Ca2 Ni1 O6 Te1 [#14]; r2SCAN+U; largest atomic moment: 1.71 μB; magnetisation: 0.00 T; lead of parallel spins over the best other order: -5 meV per magnetic atom
B2 Os2 Sr1 [#139]; r²SCAN; energy of formation: -0.3 eV/atom
boron oxide (B2O3) [#122]; HSE; computed least direct gap: 7.44 eV; density: 1.08 g/cm³; vs experiment: B2O3 (amorphous, vitreous): density 1.8766 g/cm³ (273 K)
HgWO4 [C2/c]; r²SCAN; volume: 14 Å³/atom; vs experiment: volume 13.47 Å³/atom (295 K, diffraction)
Al3 Mn8 Zn5 [#139]; r²SCAN; density: 6.20 g/cm³; energy above competing phases: 39 meV/atom; cohesive energy: 2.90 eV/atom; states at Fermi level: 0.51 per eV per atom
CoCu4 [R-3m]; r²SCAN; energy of formation: 0.1 eV/atom
F13 K3 Mg2 Ti2 [#38]; r2SCAN+U; computed band gap: 1.2 eV
L12 Cu3Al [Pm-3m], (111) surface; r²SCAN; surface energy: 1.5 J/m2
Cu1 Ga1 Mg2 S4 [#121]; r2SCANh; net moment: 0.0 μB/atom
CrSeCl [P3m1]; r2SCAN+rVV10; largest atomic moment: 2.93 μB; magnetisation: 0.54 T; lead of parallel spins over the best other order: 1 meV per magnetic atom
NiCu6Zn [P4/mmm]; r²SCAN; energy of formation: -0.1 eV/atom
RbAlW2O8 [P-3m1]; PBE0; volume: 17 Å³/atom
Cl6 Cs2 Mn1 Pd1 [#123], transition: Néel; PBE force theorem, mean field; mean-field Néel temperature by the force theorem: 568 K
GaF3·2H2O [#12]; r2SCAN+rVV10; volume: 9 Å³/atom
C2 Ca1 Li1 N1 [#8], no spin; r²SCAN; density: 2.26 g/cm³; cohesive energy: 5.29 eV/atom
lithium ferrite (LiFe5O8) [#160], pH: 7; a Pourbaix diagram (r2SCAN+U, with tabulated energies of ions and oxides); driving force to decompose in water at pH 7 and 1.23 V: 0.07 eV per atom; share of its atoms other than O and H that dissolve or leave as gas at pH 7 and 1.23 V: 17 %; volume of the solids with oxygen that it turns into at pH 7 and 1.23 V, over its own: 0.9
Mg2MnGe2 [Cmcm]; r²SCAN; largest atomic moment: 3.57 μB; magnetisation: 0.00 T; size of the spin polarisation at Fermi level: 0.0 %; lead of parallel spins over the best other order: -96 meV per magnetic atom
manganese(III) hydroxide (Mn(OH)3) [#1]; r2SCAN+rVV10; density: 3.10 g/cm³; energy above competing phases: 41 meV/atom; cohesive energy: 4.14 eV/atom
Pb4 Rb4 Sn5 [#107]; HSE; computed least direct gap: 1.77 eV
MnHfTa2O6 [Imm2]; r2SCAN+U (remark: the magnetic order is undecided); largest atomic moment: 4.31 μB; magnetisation: 0.49 T; lead of parallel spins over the best other order: 0.0 meV per magnetic atom
iron(II,III) oxide (Fe3O4) [#74]; r2SCAN+U; largest atomic moment: 3.98 μB; vs experiment: Fe3O4 (Fd-3m): ordered moment 3.82 μB (single crystal, for Fe, 298 K, A (tetrahedral) site, 1.2% Ti, room temperature uncertain)
Bi1 Na1 O6 Tc2 [#146]; HSE; energy of formation: -1.5 eV/atom
1:2 ordered perovskite barium cobalt tantalate; r2SCAN+U; volume: 14 Å³/atom
rhombohedral BiAlO3 [#161]; r2SCANh; computed least direct gap: 4.20 eV; density: 8.53 g/cm³; energy above competing phases: 57 meV/atom; vs experiment: density 8.201 g/cm³ (perovskite, from unit-cell volume)